First-principles data

crystal  space group  system  functional  remark  result  expt.
rhombohedral tantalum(IV) sulfide  R-3m  atomically thin sheet, 2-layer slab  LDA  -  work function Φ 5.34 eV  TaS2 (P63/mmc): work function = 5.6 eV
cubic ordered Zr0.75Ti0.25N  Pm-3m  Hf-on-Ti substitution (HfTi), substituted fraction x = 1/4  MACE-MPA-0 (machine-learned potential)  -  substitution energy E_sub -0.47 eV  -
SiO2  I-4  (110) surface, 18.8 Å film  HSE06@PBE  -  electron affinity χ 3.90 eV  SiO2 (phase not stated): electron affinity = 0.9 eV
zinc-blende Si0.5Ge0.5  F-43m  (110) surface, H-terminated 3.9 Å slab  PBE  -  surface energy γ relative to the bulk crystal and gas-phase H2 0.215 J/m2  -
cubic SnRbCsBr6  F-43m  -  SevenNet-0 (machine-learned potential)  -  V/N 37.9 Å³ per atom  -
monoclinic TiZrHf2O8  Pm  neutral O vacancy defect (VO) (site 2 of 8), 24-atom cell, μ_i = μ_i(pure element)  MACE-MPA-0 (machine-learned potential)  -  formation energy 5.86 eV  -
monoclinic magnesium metatitanate  C2/m  neutral Ti vacancy defect (VTi), supercell of 30 atoms  BLYP  -  cell spin magnetic moment 4 Bohr magnetons; largest local spin magnetic moment μ_spin 1.168 Bohr magnetons  -
orthorhombic ordered Si0.5Ge0.4Sn0.1  Imm2  neutral Si vacancy defect (VSi) (site 4 of 5), supercell of 50 atoms  r2SCAN  -  average displacement of first-nearest-neighbor atoms away from the defect site -0.604 Å; max. displacement of host atoms 2.427 Å  -
HfZrN2  C2/m  -  PBE  -  DOS near E_F (about ±0.2 eV) 0.320 states/eV per atom  -
delta-molybdenum mononitride  P63mc  Ti-on-Mo substitution (TiMo) (site 1 of 2), substituted fraction x = 1/16  LDA  -  lattice constant a 5.646 Å; length of lattice vector c 5.579 Å; average distance from the dopant site to its 6 nearest neighbors 2.129 Å; change in average atomic volume -0.450 %  -
orthorhombic Sn2ScKO6  Pmm2  -  rSCAN  doubtful: it includes the strain energy of another functional's geometry  enthalpy of formation -2.20 eV per atom  -
trigonal MoWSe2Te2  P3m1  neutral Se vacancy defect (VSe) (next to 3 W), 24-atom cell, μ_i = μ_i(pure element)  r2SCAN+rVV10  doubtful: it includes the strain energy of another functional's geometry  formation energy 3.63 eV  -
chalcopyrite SnMgAs2  -  (110) surface, 8.7 Å thick layer  MACE-MPA-0 (machine-learned potential)  -  surface energy γ 0.51 J/m2  -
monoclinic HgCd2Mg2TeSe4  C2  (100) surface, 4.8 Å thick layer  optB88-vdW  doubtful: it includes the strain energy of another functional's geometry  surface energy γ 0.69 J/m2  -
Bi3AsSe6  Cm  -  PBE+D3(BJ)  doubtful: the gap is so narrow that the bands may be inverted  directional harmonic mean hole mass ⟨1/m_h*⟩⁻¹ 0.442 m0  -
Ti2CuAl  Pmmm  (110) surface, 6.9 Å film  WC  -  work function Φ 4.32 eV  -
Al4Sr  -  (100) slab, thickness ≈ 9 Å  MS2  -  work function Φ 3.71 eV  -
CrB-type zirconium monosilicide  -  (010) surface, 19.9 Å thick layer  MACE-MPA-0 (machine-learned potential)  -  surface energy γ 1.87 J/m2  -
trigonal Sn2CuAu  P-3m1  (11-20) surface, 6.5 Å thick layer  PBEsol  -  work function Φ 4.45 eV  -
η2-CuAl  C2/m  (100) surface, 10.8 Å thick layer  PBE  -  work function Φ 3.95 eV  -
orthorhombic ordered In0.8Ga0.2P  Imm2  (100) surface, 8.2 Å thick layer  optB88-vdW  -  electron affinity χ 3.96 eV  -
monoclinic TiGe2O6  C2  -  PBE  -  frequency of the highest optical mode at Γ in the computed cell 928.8 cm-1; GeO2–TiO2 mixing energy (P3221 endmembers as reference) -3.679 meV atom⁻¹  -
TiMoSeTe3  P3m1  Nb substituting for Mo, 1 in 4  rev-vdW-DF2  -  lattice constant a 3.600 Å; length of lattice vector c 13.37 Å; average distance from the dopant site to its 6 nearest neighbors 2.780 Å; change in average atomic volume 0.171 %  -
cubic dipotassium molybdate  Fd-3m  vanadium-on-Mo substitution, 12.5% V doping  PBE  -  cell spin magnetic moment 1 Bohr magnetons; largest local spin magnetic moment μ_spin 0.283 Bohr magnetons  -